DFT results

1. monoclinic Zn₂VO₃(IO₄) [Pc]: r²SCAN mean atomic volume 13.0 Å^3/atom; vs expt.: volume 12.99 Å³/atom (293 K, diffraction)
2. hexagonal Na₂HfH₆ [P6̄2m]: r²SCAN mean atomic volume 12.7 Å^3/atom
3. SiO2 [I-42d]: r2SCAN+rVV10 mean atomic volume 14.4 Å^3/atom; vs expt.: SiO2 (P3221): volume 12.56 Å³/atom (diffraction)
4. tetragonal Ag₂HgI₄: r²SCAN mean atomic volume 38.2 Å^3/atom; vs expt.: volume 36.01 Å³/atom (diffraction)
5. monoclinic K₃NaAu₂P₂ [Pm]: r2SCAN+rVV10 mean atomic volume 25.9 Å^3/atom
6. cubic double perovskite Ba₂YNbO₆: r²SCAN mean atomic volume 15.1 Å^3/atom; vs expt.: volume 14.99 Å³/atom (diffraction)
7. Li6SnSi2O9 [Cmc21]: r²SCAN mean atomic volume 10.4 Å^3/atom
8. L10 TiGa: r2SCAN+rVV10 mean atomic volume 15.3 Å^3/atom
9. rhombohedral NaInS₂ [R3̄m]: r²SCAN mean atomic volume 21.0 Å^3/atom; vs expt.: volume 20.76 Å³/atom (diffraction)
10. β-LiGaO₂: HSE06 mean atomic volume 10.8 Å^3/atom; vs expt.: volume 10.75 Å³/atom (diffraction)
11. YRu2Ga2B [P4/mmm]: r²SCAN mean atomic volume 15.6 Å^3/atom
12. orthorhombic NbNiGa [Cmcm]: r²SCAN mean atomic volume 13.9 Å^3/atom